Computed values

[r2SCAN+rVV10] KF3 (space group R-3m): calculated density = 2.84 g cm⁻³, atomisation energy per atom = 2.50 eV per atom
[HSE06] Cu2BeBr4 (space group I-42m): calculated min. direct gap = 3.62 eV
[r2SCAN+rVV10] KBeF3 (space group Pnma): atomic volume = 13.9 Å3/atom
[PBE] AgGaSeS (space group Cc): total magnetic moment per atom = 0.00 Bohr magnetons per atom
[vdW-DF3-opt2] Ba2N (dibarium nitride) (space group R-3m): atomic volume = 33.6 Å3/atom
[r2SCAN] Ba2LuO6Pa (space group R-3): total magnetic moment per atom = 0.00 Bohr magnetons per atom
[r2SCAN] IrNi2Re2 (space group Cmcm): atomic volume = 12.9 Å3/atom
[optB86b-vdW] Hg2I6Pd (space group P-1): calculated density = 6.34 g cm⁻³
[PBE] Cl2KLiO8 (space group P-3), compare: mixture: equilibrium volume V0 (GGA-PBE) = 15.03 Å3/atom, PBE formation energy = -0.592 eV per atom
[r2SCAN] Gd5Rh3 (space group P63/mcm): maximum local moment m_max = 7.17 Bohr magnetons, magnetic polarization J = 2.26 T, magnitude of the spin polarization at the Fermi level = 37 %, lowest energy among non-FM spin configurations, referenced to FM = 6 meV per magnetic atom
[r2SCAN] Fe4Mo2O13 (space group P312): calculated density = 4.19 g cm⁻³, decomposition energy (negative if stable) = 55 meV per atom, atomisation energy per atom = 5.23 eV per atom
[r2SCAN] CoNi4Si (space group Amm2): total magnetic moment per atom = 0.53 Bohr magnetons per atom
[r2SCAN] V5C3H2 (space group R-3m): atomic volume = 8.5 Å3/atom
[r2SCAN] TlCdICl2 (space group Pnma): atomic volume = 30.4 Å3/atom
[r2SCAN] K8Pb (space group R-3): atomic volume = 64.8 Å3/atom
[r2SCAN] Lu2Co5B4 (space group Fmmm): atomic volume = 10.8 Å3/atom
[r2SCAN] CdNi4Np (space group F-43m): hydrogen-induced volume expansion per H atom = 5.1 Å3
[r2SCAN+rVV10] Ba3CoO5 (space group I4/mcm): maximum local moment m_max = 2.90 Bohr magnetons, magnetic polarization J = 0.00 T, lowest energy among non-FM spin configurations, referenced to FM = -2 meV per magnetic atom
[r2SCAN+U] MnO2 (manganese dioxide) (space group C2/m): atomic volume = 15.0 Å3/atom [experiment: MnO2 (P42/mnm): volume = 9.21 Å³/atom (diffraction)]
[PBE] BaMgSiO4 (barium magnesium orthosilicate) (space group P63): calculated density = 3.87 g cm⁻³, decomposition energy (negative if stable) = 25 meV per atom, atomisation energy per atom = 5.82 eV per atom
[r2SCAN] I2ScSnY (space group P2/m): total magnetic moment per atom = 0.00 Bohr magnetons per atom
[r2SCAN] Ba3Ir4Sn4 (space group I-43m): total magnetic moment per atom = 0.00 Bohr magnetons per atom
[r2SCAN+rVV10] F3O3PTi (space group Pca21): modulus of rigidity = 11 GPa, elastic modulus = 27 GPa
[PBE] AsBrSr (space group Pnma): calculated min. direct gap = 0.55 eV